DFT results

At the PET-OMat-S (machine-learned potential) level, rock-salt CdS in Fm-3m, No. 225 shows an average volume per atom of 20.9 Å³/atom. Measurements on CdS (F-43m) find a volume of 24.81 Å³/atom (diffraction). According to hybrid DFT (HSE06), Pt2V in Cmcm, No. 63 has an average volume per atom of 14.5 Å³/atom. As measured, Pt2V (Immm) has a volume of 14.39 Å³/atom (diffraction). At the DFT (LDA) level, Ga2SrYZn2 in P-3m1, No. 164 shows an average volume per atom of 20.9 Å³/atom. According to DFT (PBEsol), Au4CaLa in Imm2, No. 44 has an average volume per atom of 22.4 Å³/atom. At the hybrid DFT (HSE06) level, CSi6Sn3 in Imm2, No. 44 (biaxially strained by +2% in the (001) plane) shows an average volume per atom of 22.2 Å³/atom. At the HSE06+D3(BJ) level, NiPt2Se6 in R-3 shows an average volume per atom of 18.4 Å³/atom. According to SCAN+rVV10, Co2Ge2Si in P-3m1, No. 164 has an average volume per atom of 12.6 Å³/atom. According to LAK, AgInMg2Se4 in I-42m, No. 121 has an average volume per atom of 28.1 Å³/atom. At the DFT (PBEsol) level, RbNaLi2Te2 in P4mm shows an average volume per atom of 29.3 Å³/atom. At the DFT (r2SCAN) level, Cd5S3Te2 in I-4m2, No. 119 shows an average volume per atom of 29.0 Å³/atom. According to DFT (LDA), rock-salt PbTe (uniaxial strain ∥ [111]: +3.6%) has an average volume per atom of 33.0 Å³/atom. When unstrained PbTe (Fm-3m) is measured, the volume is 33.90 Å³/atom (diffraction). At the PET-OMAD-S (machine-learned potential) level, BaNiSn3 in I4mm, No. 107 (biaxially strained by +1% in the (001) plane) shows an average volume per atom of 25.1 Å³/atom.